Calculated properties

According to LDA, zinc-blende BP [F-43m] has a compressional wave velocity v$_p$ of 11.4 km s⁻¹, a S-wave velocity V$_S$ of 7.42 km s⁻¹ and a θ$_{Debye}$ of 1076 K. Experimentally, it has a Debye temperature of 985 K. According to BEEF-vdW, hcp Ru [P63/mmc] has a compressional wave velocity v$_p$ of 6.73 km s⁻¹, a S-wave velocity V$_S$ of 3.95 km s⁻¹ and a θ$_{Debye}$ of 542 K. When it is measured, the longitudinal speed of sound is 6534 m/s (hcp), the transverse speed of sound is 3.93 km/s (single crystal, 295 K) and the Debye temperature is 600 K (hexagonal). At the PBE level, corundum-type titanium(III) oxide [R-3c, No. 167] shows a compressional wave velocity v$_p$ of 8.51 km s⁻¹, a S-wave velocity V$_S$ of 4.37 km s⁻¹ and a θ$_{Debye}$ of 665 K. Measurements on it find a longitudinal speed of sound of 8.535 km/s (α-Al2O3 type, 296 K, Hill average of single-crystal constants, ultrasonic pulse), a transverse speed of sound of 4.543 km/s (α-Al2O3 type, 296 K, Hill average of single-crystal constants, ultrasonic pulse) and a Debye temperature of 674 K (corundum, calorimetric). At the PBE level, roquesite (copper indium sulfide) shows a compressional wave velocity v$_p$ of 4.63 km s⁻¹, a S-wave velocity V$_S$ of 2.36 km s⁻¹ and a θ$_{Debye}$ of 279 K. When it is measured, the Debye temperature is 264 K (chalcopyrite). At the r2SCAN+D3 level, marcasite-type ruthenium diantimonide [Pnnm, No. 58] shows a compressional wave velocity v$_p$ of 5.30 km s⁻¹, a S-wave velocity V$_S$ of 3.18 km s⁻¹ and a θ$_{Debye}$ of 375 K. Experiment gives it a Debye temperature of 359 K (single crystal, calorimetric, specific heat). According to BEEF-vdW, Cr3Ir [Pm-3n] has a compressional wave velocity v$_p$ of 5.50 km s⁻¹, a S-wave velocity V$_S$ of 3.06 km s⁻¹ and a θ$_{Debye}$ of 429 K. As measured, it has a Debye temperature of 449 K (A15). According to vdW-DF3-opt2, rock-salt LaN [Fm-3m] has a compressional wave velocity v$_p$ of 5.66 km s⁻¹, a S-wave velocity V$_S$ of 3.19 km s⁻¹ and a θ$_{Debye}$ of 401 K. Measurements on it find a Debye temperature of 300 K (B1, calorimetric, computed per mole of metal atoms only, low-temperature specific heat). At the revTPSS level, fcc gold shows a compressional wave velocity v$_p$ of 3.36 km s⁻¹, a S-wave velocity V$_S$ of 1.25 km s⁻¹ and a θ$_{Debye}$ of 163 K. In experiments on Au (Fm-3m), the longitudinal speed of sound is 3240 m/s, or 3.24 km/s (293 K, hard drawn), the transverse speed of sound is 1200 m/s (293 K, hard-drawn) and the Debye temperature is 178 K (fcc, 298 K, calorimetric). According to RPBE, half-Heusler BiPtLu [F-43m, No. 216] has a compressional wave velocity v$_p$ of 3.30 km s⁻¹, a S-wave velocity V$_S$ of 1.75 km s⁻¹ and a θ$_{Debye}$ of 198 K. In the lab, it shows a Debye temperature of 190 K (cubic half-Heusler, calorimetric, specific heat). According to PBE+D3, hafnium indium carbide MAX phase has a compressional wave velocity v$_p$ of 4.85 km s⁻¹, a S-wave velocity V$_S$ of 2.94 km s⁻¹ and a θ$_{Debye}$ of 374 K. When it is measured, the Debye temperature is 330 K (211 MAX phase, calorimetric). At the r2SCAN+D4 level, CrSb$_2$ (chromium diantimonide) [Pnnm, No. 58] shows a compressional wave velocity v$_p$ of 4.35 km s⁻¹, a S-wave velocity V$_S$ of 2.60 km s⁻¹ and a θ$_{Debye}$ of 299 K. As measured, CrSb2 (Pnnm) has a Debye temperature of 290 K (marcasite/loellingite type, 90 K, calorimetric, maximum of the temperature-dependent Debye temperature). According to BLYP, Al$_3$Pd$_2$Sm [P6/mmm, No. 191] has a compressional wave velocity v$_p$ of 4.96 km s⁻¹, a S-wave velocity V$_S$ of 2.67 km s⁻¹ and a θ$_{Debye}$ of 334 K.